Simulation summary

r2SCAN predicts that an Ac2 O1 Sn1(130) slab (Cmcm) has an E_vac − EF of 3.26 eV.
evGW0 gives In1 S2 Tl1 (I-42d) a computed Eg of 3.29 eV. In the lab, In1 S2 Tl1 (C2/c) shows a band gap of 2.2 eV (indirect).
r2SCAN gives a Mg4 Pd5 Ti1(151) slab (Cmmm) a surface energy σ of 1.29 J m⁻².
r2SCAN predicts that Co3Sn7 (Im-3m) has a theoretical density of 8.68 g/cm³, a decomposition energy (negative if stable) of 126 meV atom⁻¹, an E_coh of 3.54 eV/atom and a DOS at the Fermi level of 0.32 per eV per atom.
r2SCAN gives an ordered Sr0.5Ca0.5O2(001) slab (C2/m) (remark: from the mean of two faces 0.5 eV apart) an E_vac − E_CBM (semilocal DFT) of 1.41 eV and an IE (semilocal DFT) of 4.95 eV.
HSE06 predicts that Sc2SiTe (R-3m) has a computed Eg of 0.00 eV.
HSE06 predicts that ThZnAsN (R-3m) has a computed direct band gap of 1.45 eV and a computed fundamental gap including spin–orbit effects of 1.23 eV.
r2SCAN predicts that O6 Tl2 W1 (P2/c) has a computed Eg of 1.47 eV.
HSE06 gives CuMgBeAlS4 (I-4) a computed direct band gap of 3.50 eV.
r2SCAN predicts that Al3 Co2 Ga1 Mn2 (C2/m) has a total magnetic moment per atom of 0.00 μB/atom.
r2SCAN+rVV10 gives Rb4CaF6 (R-3c) a bulk elastic modulus of 32 GPa.
r2SCANh gives Ge6 In14 Pt1 S28 (P-1) an enthalpy of formation of -0.56 eV/atom.
r2SCAN+rVV10 gives Ba2 O6 W1 Zn1 (R-3m) a volume of 13.8 Å3/atom. In the lab, Ba2 O6 W1 Zn1 (Fm-3m) shows a volume of 13.37 Å³/atom (diffraction).
r2SCAN gives Ag1 Hf1 Pt6 (R-3m) a bulk elastic modulus of 230 GPa.
r2SCAN gives Hf5 Ni1 Sb3 (P6_3/mcm) a total magnetic moment per atom of 0.00 μB/atom.
r2SCAN+rVV10 predicts that Fe1 K8 S16 Sb7 (C2) has a volume of 28.5 Å3/atom.
r2SCAN gives the (103) surface of EuPt2Si2 (I4/mmm) a r²SCAN adsorption energy E_ads of molecularly adsorbed CH4 of -0.21 eV.
r2SCAN+rVV10 gives O4 Y3 (P-3m1) a theoretical density of 4.56 g/cm³, a decomposition energy (negative if stable) of 210 meV atom⁻¹, an E_coh of 7.01 eV/atom and a DOS at the Fermi level of 0.09 per eV per atom.
r2SCAN+rVV10 gives Mg2 Te3 Zn1 (Pnnm) a total magnetic moment per atom of 0.00 μB/atom.
r2SCAN gives the (110) surface of Ir2B (P21/m) a surface energy σ of 2.34 J m⁻².
r2SCAN predicts that Hf6 N1 (Pmma) has a bulk elastic modulus of 133 GPa.
r2SCAN+U gives Fe2 Mg1 O3 (Cmcm) a largest local moment of 3.32 Bohr magnetons, a magnetic polarization J of 0.00 T and an E(lowest non-FM order) − E(FM) of -65 meV per magnetic atom.
r2SCAN+rVV10 predicts that SnS2 (R-3m) has a total magnetic moment per atom of 0.00 μB/atom.
B3LYP gives Hf18 O48 Pd1 Sn5 (C2) an enthalpy of formation of -3.19 eV/atom.
r2SCAN predicts that CrB-type ScSi (Cmcm) has an enthalpy of formation of -0.87 eV/atom.
r2SCAN gives ordered IrGe0.5Si0.5 (P2_1/c) a bulk elastic modulus of 210 GPa.
r2SCAN predicts that a Li2 Mg1 O2(110) slab (Ibca) has a surface energy σ of 1.27 J m⁻².
r2SCAN+rVV10 gives Bi2 Hg1 O4 (P-1) a total magnetic moment per atom of 0.00 μB/atom.
r2SCAN predicts that ordered Mg0.2Zn0.8Se (Pmn2_1) has a volume of 22.6 Å3/atom.
HSE06+D3 predicts that K7AsS2 (Imma) has an enthalpy of formation of -0.86 eV/atom.
HSE06 predicts that Cr1 Cu1 O4 (P2_1/m) has a computed direct band gap of 2.90 eV.
PBEsol gives Cu4 Li1 Sb1 (F-43m) a bulk elastic modulus of 109 GPa.